Calculated properties

Within vdW-DF, a neutral Ga-on-As antisite (Ga_As) (site 4 of 4) in orthorhombic GaAl6P3As4 (Imm2) (28-atom cell) (remark: doubtful: the moment doesn't fit the electron count, so bands are partly filled on this k-mesh) is found to have a calculated largest gap near EF of 0.356 eV and a calculated HOMO-LUMO gap of 0.000 eV. In the lab, undoped MgTe (F-43m) shows a band gap of 3.67 eV (2 K). Substitutional Sn on the Mg site (Sn_Mg) in B3 magnesium telluride (1 in 27) was studied in GW (G0W0@r2SCAN), where its calculated largest gap near EF equals 2.257 eV and its calculated HOMO-LUMO gap equals 2.257 eV. Measurements on undoped HfO2 (phase not stated) find a band gap of 5.8 eV. Within HISS, substitutional Mg on the Hf site (Mg_Hf) in orthorhombic-II hafnium(IV) oxide (1 in 8) is found to have a calculated largest gap near EF of 2.948 eV, a calculated HOMO-LUMO gap of 2.773 eV, a net spin magnetization integrated over the cell of 2 Bohr magnetons and a maximum local spin moment of 0.671 Bohr magnetons. Within HSE06 hybrid DFT, a neutral S-on-Br antisite in a sheet of ZrS2Br2 (30-atom cell) is found to have a calculated largest gap near EF of 1.252 eV, a calculated HOMO-LUMO gap of 1.182 eV, a net spin magnetization integrated over the cell of 1 Bohr magnetons and a maximum local spin moment of 0.183 Bohr magnetons. Within HISS, Hg2Zn2STe3 (Cm) is found to have a calculated largest gap near EF of 0.956 eV and a calculated HOMO-LUMO gap of 0.956 eV. Within LC-ωPBE, chalcopyrite-type CuPN2 is found to have a calculated largest gap near EF of 8.489 eV and a calculated HOMO-LUMO gap of 8.489 eV. A neutral Se-on-Pt antisite (next to 6 Se) in Sn2Pt2SSe7 (P1) (36-atom cell) was studied in HSE12s, where its calculated largest gap near EF equals 1.085 eV and its calculated HOMO-LUMO gap equals 1.085 eV. Measurements on undoped ZnTiO3 (R-3) find a band gap of 3.1 eV. Substitutional Ca on the Zn site (Ca_Zn) in LiNbO3-type zinc metatitanate (R3c) (1 in 8) was studied in PBE0, where its calculated largest gap near EF equals 5.215 eV and its calculated HOMO-LUMO gap equals 5.215 eV. Within HSE06 hybrid DFT, BeAl6P2As5 (C2) (middle pair) is found to have a calculated largest gap near EF of 1.686 eV and a calculated HOMO-LUMO gap of 0.000 eV. Within DD-RSH-CAM, rhombohedral MgPb3S3Se (R3m) is found to have a calculated largest gap near EF of 0.620 eV and a calculated HOMO-LUMO gap of 0.620 eV. Al8P3As4Sb (Pm) was studied in HSE06 hybrid DFT, where its calculated largest gap near EF equals 1.570 eV and its calculated HOMO-LUMO gap equals 1.570 eV. Within r2SCANh, a neutral Te vacancy (V_Te) (site 6 of 6) in rhombohedral Cd7STe6 (R3m) (42-atom cell) is found to have a calculated largest gap near EF of 1.517 eV and a calculated HOMO-LUMO gap of 1.517 eV.